Crystal, Space group, System, Method, Remark, Result, experimental value
hexagonal intermetallic PuNi5, P6/mmm, -, r2SCAN+SOC, "doubtful: the run may have ended in a false, metastable or unconverged electronic or spin state", density of states within about 0.2 eV of the Fermi level 1.074 states/eV per atom; largest spin moment on one atom 4.387 μB, -
trigonal Al3In3N2As4, P3m1, -, MACE-MPA-0 (machine-learned potential), -, volume 22 Å³/atom, -
hexagonal lithium calcium silver phosphide (LiCa2AgP2), P-6m2, -, SOGGA11, -, hole mass (harmonic mean over directions) 0.143 m_e; shear modulus (Hill average) 33.93 GPa; Young's modulus (Hill average) 83.43 GPa; elastic constant C11 118.1 GPa; elastic constant C12 45.45 GPa, -
Ca3SiO, Pnma, -2.25% uniaxial strain along [100], PBEsol, -, "energy relative to the unstrained cell 4.241 meV/atom; uniaxial stress, positive in tension -2.920 GPa", -
Pb3Zn4S7, Cm, -, PET-OMAD-S (machine-learned potential), -, volume 24 Å³/atom, -
2H-VS2, P63/mmc, -, RPA@PBEsol, doubtful: it includes the strain energy of another functional's geometry, energy relative to the octahedral (1T) structure -1.98 meV/atom, -
triclinic Hg2Cd2Te3S, P1, -2% axial strain in the [001] direction, HSE06, -, "calculated smallest direct gap 0.697 eV; energy relative to the unstrained cell 1.069 meV/atom; uniaxial stress, positive in tension -0.498 GPa", -
ScP, P63/mmc, -, r2SCAN, -, energy of formation -1.6 eV/atom, "ScP (Fm-3m): formation enthalpy = -1.78 eV/atom (298 K, Knudsen effusion at 1767-2209 K)"